When SnCuPdSc (F4̄3m) is calculated with r²SCAN, the bulk modulus B is 124 GPa. When RuCo₃La₂Ge₄ (P4̄m2) is calculated with r²SCAN, the bulk modulus B is 113 GPa. We ran r²SCAN on MgSrB₂O₅ (P2₁/c) and found that its bulk modulus B is 89 GPa. When InNi₂Sc₂ (Cmmm) is calculated with r²SCAN, the bulk modulus B is 99 GPa. We ran r²SCAN on Ta₂SnBa₃O₉ (P3̄m1) and found that its bulk modulus B is 114 GPa. When α-PtO₂ (P6₃mc) is calculated with r²SCAN+rVV10, the bulk modulus B is 97 GPa. In the lab, PtO2 (Pa-3) shows a bulk modulus of 314 GPa. We ran r²SCAN on K2SnCl2F4 (I4/mmm) and found that its bulk modulus B is 19 GPa. We ran r²SCAN on RuMnTiSb (F4̄3m) and found that its bulk modulus B is 218 GPa. When Tl₂ZrB₂O₆ (R3̄m) is calculated with r²SCAN+rVV10, the bulk modulus B is 68 GPa. When Ti₄Zn₃SrO₁₂ (Im3̄) is calculated with r²SCAN, the bulk modulus B is 219 GPa. We ran r²SCAN+rVV10 on rocksalt PbTe (Fm3̄m) and found that its bulk modulus B is 45 GPa. Experiment gives PbTe (Fm-3m) a bulk modulus of 40.85 GPa (rock salt, single crystal, from stiffness constants). We ran r²SCAN on Sn₄IrNi₃Sr₂ (P4̄m2) and found that its bulk modulus B is 88 GPa. We ran r²SCAN on Mn3Fe2 (R-3m) and found that its bulk modulus B is 100 GPa. We ran r²SCAN on LaMg3Ir2 (C2/m) and found that its bulk modulus B is 78 GPa. When ordered Hf₀.₈Zr₀.₂Ru (P4/mmm) is calculated with r²SCAN, the bulk modulus B is 206 GPa. We ran r²SCAN on Al₆B₅O₁₅F₃ (P6₃/m) and found that its bulk modulus B is 164 GPa. We ran r²SCAN on Al₂GaScS₆ (C2/c) and found that its bulk modulus B is 75 GPa. We ran r²SCAN+rVV10 on Sr2Mg2Sb3 (C2/m) and found that its bulk modulus B is 40 GPa. When InZnAu₂Ba (I4̄m2) is calculated with r²SCAN, the bulk modulus B is 62 GPa. We ran r²SCAN on Mg2ZrSnO6 (R3) and found that its bulk modulus B is 170 GPa. We ran r²SCAN on Zn2GeS4 (I-42m) and found that its bulk modulus B is 48 GPa. We ran r²SCAN on SrCuMg(PO4)2 (P-1) and found that its bulk modulus B is 96 GPa. When Al₂Rh₄CrSc (P4/mmm) is calculated with r²SCAN, the bulk modulus B is 191 GPa. When GaFe₂Si (Pm3̄m) is calculated with r²SCAN, the bulk modulus B is 237 GPa.